First-principles data

[GW (G0W0@PBE)] BN (P-6m2, No. 187): theoretical energy gap = 5.95 eV; vs experimental value: optical gap 6.04 eV (deep-UV cryogenic micro-photoluminescence of the exciton)
[PET-OMAD-S (machine-learned potential)] BAl2P2As (I-4m2, No. 119): elastic stiffness coefficient c44 = 57.91 GPa, Poisson's ratio from the Hill-averaged bulk and shear moduli = 0.284, empirically estimated Vickers hardness = 7.305 GPa, polycrystalline longitudinal elastic wave velocity vl = 7.166 km/s, transverse wave speed cT in a polycrystalline solid = 3.938 km/s, θD from elastic constants = 499.7 K
[DFT-PBE] zinc-blende InP (F-43m), +2.4% uniaxial strain along [110], other dimensions held (remark: doubtful: the gap is so narrow that the bands may be inverted): harmonic mean of the directional hole effective masses = 0.097 mₑ; vs experimental value: unstrained InP (F-43m): hole mass 0.56 m_e (300 K)
[AM05] cassiterite (SnO2), -0.5% [001] uniaxial strain: atomic volume = 12.6 Å³/atom; vs experimental value: unstrained SnO2 (P42/mnm): volume 11.91 Å³/atom (diffraction)
[PBE+rVV10L] AlRuTi2 (P3m1, No. 156): average DOS within approximately ±0.2 eV of the Fermi level = 0.856 states/eV per atom, average Fermi velocity = 2.566 10⁵ m/s
[PBEsol+D3(BJ)] Janus SnSSe (P3m1), +3% biaxial strain in the (0001) plane, other dimensions held: theoretical smallest valence-to-conduction band gap at the same k-point = 0.592 eV
[BLYP] zinc-blende SiGe (F-43m), -1% biaxial strain in the (001) plane: conduction-band effective mass = 0.14 mₑ
[DFT-PBEsol] pyrite-type PtSb2 (Pa-3) (remark: without LO-TO splitting): highest optical phonon frequency at Γ = 195 cm^-1; vs experimental value: highest zone-centre phonon 202 cm⁻¹ (single crystal, 295 K, far-infrared reflectivity)
[DFT-PBEsol] B2 MgAg (Pm-3m): length of lattice vector a = 3.282 angstrom, mass density = 6.207 g/cm³, mean nearest-neighbour distance = 2.843 angstrom, mean Mg–neighbor distance (8 nearest neighbors) = 2.843 angstrom; vs experimental value: a = 3.31 Å (CsCl type, 298 K), density 6.033 g/cm³ (beta', single crystal, 300 K)
[DFT-PBEsol] rocksalt RbF: compression modulus = 30 GPa; vs experimental value: bulk modulus 26.2 GPa (rocksalt, 293 K)
[r2SCAN+rVV10] 2H-SnS2 (P-3m1), +1.5% biaxial strain in the (0001) plane: atomic volume = 23.4 Å³/atom
[DFT (r2SCAN)] TaZrGe2 (P4/mmm, No. 123): elastic stiffness coefficient c13 = 43.01 GPa, elastic stiffness coefficient c33 = 334.7 GPa, elastic stiffness coefficient c44 = 38.42 GPa, orientationally averaged unscreened plasma frequency = 4.425 eV, in-plane Drude plasma frequency = 4.239 eV, intraband plasma frequency ωp (E ∥ c) = 4.777 eV
[DFT-PBEsol] hexagonal La2O3, -2.4% [0001] uniaxial strain: theoretical smallest valence-to-conduction band gap at the same k-point = 3.888 eV; vs experimental value: La2O3 (C-form, Ia-3): optical gap 5.6 eV (film, onset of strong absorption, UV absorption edge)
[PET-OMAD-S (machine-learned potential)] WC-type MoP, +1.5% [1-100] uniaxial strain: atomic volume = 14.2 Å³/atom; vs experimental value: unstrained MoP (P-6m2): volume 14.35 Å³/atom (diffraction)
[PET-OMAD-S (machine-learned potential)] TiO (P63/mmc, No. 194) (remark: without LO-TO splitting): highest optical phonon frequency at Γ = 484 cm^-1
[DFT (r2SCAN)] IrRu2Nb (P4/mmm, No. 123): elastic stiffness coefficient c13 = 238.3 GPa, elastic stiffness coefficient c33 = 428.7 GPa, elastic stiffness coefficient c44 = 221.8 GPa, orientationally averaged unscreened plasma frequency = 7.342 eV, in-plane Drude plasma frequency = 7.284 eV, intraband plasma frequency ωp (E ∥ c) = 7.457 eV